Within r2SCAN meta-GGA, NiPtBi2O8 (P2/m) is found to have a net magnetization of 0.14 μB per atom. ReNCl (P4/nmm) was studied in r2SCAN meta-GGA, where its D(E) averaged from about 0.2 eV below to about 0.2 eV above EF equals 0.246 states/eV per atom, its degree of spin polarisation around EF equals -77.51 % and its largest local spin magnetic moment μ_spin equals 0.948 μB. Y4Hf3 (I4/mmm) (+3% biaxial strain in the (001) plane) was studied in HSE06 hybrid DFT, where its theoretical band gap equals 0.00 eV. ZrW3S5Te3 (P3m1) was studied in HSE06+D3(BJ), where its theoretical band gap equals 0.00 eV. AgCu3Bi3 (I4mm) was studied in HSE06 hybrid DFT, where its D(E) averaged from about 0.2 eV below to about 0.2 eV above EF equals 0.342 states/eV per atom. C18H16O4S2 (P2_1/c) (external pressure of 4 GPa) was studied in HSE06+D3 (remark: doubtful), where its electron effective mass equals 6.26 m₀. Within PET-OMat-S (machine-learned potential), Sc3CoAg2 (P4/mmm) (under biaxial strain of +2.25% in the (001) plane) is found to have a strain energy of 4.875 meV per atom and a half-trace of the in-plane stress tensor (compression negative) of 1.931 GPa. Within r2SCAN meta-GGA, TaMoIr6 (P-6m2) is found to have a V/N of 14.7 Å³ per atom. Within GGA-PBEsol, indium antimonide (InSb) (Cmcm) (+2% biaxial (100) strain at constant perpendicular cell length) is found to have a theoretical band gap of 0.00 eV. In the lab, unstrained InSb (cubic, F-43m) shows a band gap of 0.18 eV (300 K). VSnTeS2Se (Cm) was studied in HSE06 hybrid DFT, where its theoretical band gap equals 0.00 eV. Within HSE06 hybrid DFT, γ-magnesium hydride (Pbcn) (uniaxial strain ε = -0.8% along [010]) is found to have a length of lattice vector a of 4.485 angstrom, a unit-cell parameter b of 5.353 angstrom, a c-axis length of 4.894 angstrom, a D_calc of 1.488 g/cm^3, an average distance from each atom to its closest neighbor of 1.900 angstrom and a min. H–1NN distance of 1.900 angstrom. Measurements on MgH2 (Pbcn) find a = 4.521, b = 5.438, c = 4.934 Å (295 K, powder diffraction, on the paper's own axes). Measurements on unstrained MgH2 (P42/mnm) find a density of 1.45 g/cm³. Within SCAN+rVV10, Sr4AuAg3 (Pmm2) is found to have a D(E) averaged from about 0.2 eV below to about 0.2 eV above EF of 0.594 states/eV per atom.